Simulation summary

Within MACE-MPA-0 (machine-learned potential), TiTa2NbC4 (space group Cmmm) (+0.8% biaxial strain in the (001) plane) is found to have a V/N of 11 Å^3/atom. m-HfO2 was studied in optB88-vdW, where its harmonic average of the effective mass of holes over crystal directions equals 2.214 m₀. ordered Sn0.5Si0.5O2 (space group Cmmm) (-0.5% biaxial strain in the (001) plane) was studied in PET-MAD-S 1.6 (machine-learned potential), where its lowest ω_opt(Γ) (< 0 if imaginary) equals 151.1 cm⁻¹. Within PBE+D3, I (space group Fmmm) is found to have a V/N of 42 Å^3/atom. In experiments on I (Cmce), the volume is 41.15 Å³/atom (100 K, diffraction). Within BLYP, body-centered cubic K (remark: doubtful: the pseudopotential, basis or grid may have caused an error) is found to have a K_0 of 6 GPa. When it is measured, the bulk modulus is 3.2 GPa (300 K). TiWC2 (space group P4/mmm) was studied in DFT-r2SCAN, where its Debye temperature from elastic constants equals 720.3 K. ZrSnS4 (space group Cmmm) was studied in DFT-PBE, where its heat of formation equals -0.8 eV atom⁻¹. PdNiGe2 (space group Pmn2_1) (-2.4% biaxial strain in the (010) plane, other dimensions held) was studied in DFT-PBE, where its average nearest-neighbor distance equals 2.405 Å, its shortest Ge–neighbor distance in the first coordination shell equals 2.404 Å and its largest Ge–ligand distance in the first coordination shell equals 2.868 Å. Within DFT (LDA), MnFe5Se6 (space group P-3m1) (+1.2% biaxial strain in the (0001) plane) (remark: doubtful) is found to have a strain energy of 2.908 meV/atom. Within DFT-PBEsol, CdAs (space group Pbca) (+0.8% biaxial strain in the (001) plane) is found to have a V/N of 24 Å^3/atom. Within DFT-PBE, ordered CuIn0.5Ga0.5O2 (space group P-3m1) is found to have a lowest ω_opt(Γ) (< 0 if imaginary) of 42.94 cm⁻¹. WCu (space group P4/mmm) (-2% biaxial strain in the (001) plane) was studied in DFT-PBE, where its average DOS within approximately ±0.2 eV of the Fermi level equals 0.711 states/eV per atom and its Fermi-surface average of v_F equals 5.325 10⁵ m/s. ordered Ga0.75Al0.25P (space group Cm) (+1% biaxial strain in the (010) plane) was studied in DFT-r2SCAN, where its V/N equals 21 Å^3/atom. wurtzite SiC (-1.2% uniaxial strain along [1-100]) was studied in PBEsol+D3, where its calculated min. direct gap equals 3.824 eV. When unstrained SiC (3C, F-43m) is measured, the smallest direct gap is 6.0 eV (298 K). BN (space group P-6m2) (+2.25% shear strain between [1-100] and [0001]) was studied in rev-vdW-DF2, where its strain energy equals 0.086 meV/atom and its shear stress σ_s equals 0.139 GPa. Within DFT-PBEsol, HfWO5 (space group I4mm) is found to have an electron effective mass m* of 0.44 m₀.